DFT results

r2SCAN+U gives LiMnFeF6 [P321, trigonal] a minimum zone-centre optical phonon frequency over the two magnetic orderings of 88 cm⁻¹ and a spin-phonon frequency shift Δω at Γ of 19 cm⁻¹.
r2SCAN with independent particles and HSE06's gap predicts that ordered Hf0.875Zr0.125O2 [P1, triclinic] (gap: HSE06, wavelength: 532, thickness: 500) has a polarization anisotropy of the absorption onset of 0.08 eV, a linear absorption coefficient at a wavelength of 532 nm of 0.00 per μm, a theoretical maximum solar cell efficiency for a film 500 nm thick of 0.0 %, a high-frequency dielectric constant ε∞ in the independent-particle approximation of 4.41 and an Abbe coefficient of 48.2.
r2SCAN+U gives Fe11TiO16 [Pnnm] a formation enthalpy of -1.80 eV per atom.
HSE gives ordered MgSe0.2S0.8 [I4/mmm, tetragonal] a formation enthalpy of -1.54 eV per atom.
r²SCAN gives Sc2ZnGe2 [P4/mbm, tetragonal] a mass density of 5.51 g/cm³, a ΔE vs. competing phases of 19 meV atom⁻¹, a crystal binding energy relative to isolated atoms of 4.17 eV per atom and a DOS at EF of 0.33 per eV per atom.
r2SCAN's bands fitted to HSE06's (with spin-orbit coupling) gives Sr3Ga2O6 [I4/mmm, tetragonal] a HSE06+SOC band gap of the bands used of 2.85 eV.
r²SCAN predicts that LiTbSb2 [P4/nmm, tetragonal] has a formation enthalpy of -0.95 eV per atom.
HSE predicts that La2Sn2O7 pyrochlore has a calculated band gap Eg of 4.39 eV. Measurements on it find a band gap of 4.3 eV (pyrochlore).
HSE predicts that Be3N2 [P63/mmc, hexagonal] has a calculated lowest direct bandgap of 6.11 eV. Experiment gives Be3N2 (Ia-3) a band gap of 3.8 eV (film, ellipsometry).
r²SCAN predicts that the (20-25) face of Fe7Pt6 [R-3m, rhombohedral] has a surface energy γ of 1.97 J m-2.
r2SCAN, with independent particles predicts that Ti5Co6In [Cmmm, orthorhombic] has an imaginary part of the film's refractive index at 365 nm of 3.64 and a refractive index n of the film at 365 nm of 3.28.
Boltzmann equation in r2SCAN, with Hg's mass set to 114.8 predicts that HgZnS2 [R3m] (temperature: 300, mass of: Hg, mass: 114.8) has a coherence fraction κC/(κP + κC) at 300 K from r2SCAN BTE calculations with one element's mass modified of 6.20 %, a four-phonon contribution to the total scattering rate of heat-carrying phonons at 300 K with one element's mass modified (BTE, r2SCAN) of 34.1 %, a mean free path above which phonons carry half of the heat at 300 K (Boltzmann transport equation, r²SCAN, altered mass for one element) of 9.5 nm, an a-axis lattice thermal conductivity κ_lat at 300 K with mass substitution on one element (r2SCAN, phonon BTE) of 2.05 W/(m·K), a b-axis lattice thermal conductivity at 300 K (BTE, r2SCAN) with the atomic mass of one element changed of 2.05 W/(m·K) and a c-axis lattice thermal conductivity at 300 K from the Boltzmann transport equation in r2SCAN with the atomic mass of one element altered of 1.46 W/(m·K).
r²SCAN predicts that Sc3AsTe3 [I4132, cubic] has a volume of 26.9 Å³ per atom.
r²SCAN gives the (100) face of Gd3GaO [Pm-3m, cubic] a surface energy γ of 1.00 J m-2.
r²SCAN gives Cu7Ag [Pmmm, orthorhombic] a mass density of 9.39 g/cm³, a ΔE vs. competing phases of 50 meV atom⁻¹, a crystal binding energy relative to isolated atoms of 3.72 eV per atom and a DOS at EF of 0.27 per eV per atom.
r2SCAN+rVV10 gives In3AsTe6 [P-1, triclinic] a bulk modulus B of 24 GPa.
r²SCAN gives TlLaS2 [R-3m, rhombohedral] a lattice thermal conductivity along the a axis at 300 K from the Boltzmann transport equation with r2SCAN of 1.68 W/(m·K), a phonon thermal conductivity along b at 300 K from r²SCAN Boltzmann transport calculations of 1.68 W/(m·K), a lattice thermal conductivity along the c axis at 300 K (BTE, r2SCAN) of 0.80 W/(m·K), a phonon MFP at 50% of cumulative κL at 300 K from the Boltzmann transport equation with r2SCAN of 6.7 nm, a directionally averaged lattice thermal conductivity κl at 300 K for a monoisotopic composition (Peierls–Boltzmann equation, r2SCAN) of 1.39 W/(m·K) and a proportion of heat-carrying phonon scattering due to four-phonon interactions in an r2SCAN BTE calculation at 300 K of 23.9 %.
derived from AMSET without the carriers' screening of phonons (r2SCAN's bands fitted to HSE06's, with spin-orbit coupling), and from the phonons' Boltzmann equation (r2SCAN+rVV10) predicts that ordered MgSe0.5S0.5 [P-4m2, tetragonal] has a peak n-type ZT at 600 K with the lattice thermal conductivity scaled from 300 K of 0.0189.
HSE gives Li2BaI4 [I-42d, tetragonal] a calculated lowest direct bandgap of 4.80 eV.
r2SCAN+rVV10 gives Cu2ZnSiS4 [Pc] a maximum acousto-optic figure of merit M2 for longitudinal waves of 3.92 10⁻¹⁵ s³/kg, a highest value of the Brillouin figure n⁷p²/(ρv) of 346.6 10⁻⁹ m² s/kg, a pressure coefficient of the mean refractive index of 3.44 10⁻³ per GPa and a largest stress-optical coefficient of 19.7 per TPa.
r²SCAN predicts that Ni8AlSi2 [Immm, orthorhombic] has an ωp,mid/ωp,max (principal values) of 0.70, a solar absorptivity of a planar surface of 35 %, a visible light transmittance of a film 200 nm thick of 0.00 %, a plasmonic figure of merit −ε′/ε″ at 555 nm of 0.67, a spectral reflectance at 555 nm of 64 % and a reflectance difference between polarizations at 555 nm of 5 points.
HSE gives Ba6ZrS8 [Fm-3m] a formation enthalpy of -2.21 eV per atom.
r²SCAN gives LaHS [P63/mmc, hexagonal] a shear modulus of 56 GPa and a Young's modulus of 136 GPa.
r2SCAN+rVV10 predicts that CaLaGa3S7 [Cmm2, orthorhombic] has a mass density of 3.59 g/cm³, a ΔE vs. competing phases of 26 meV atom⁻¹ and a crystal binding energy relative to isolated atoms of 4.55 eV per atom.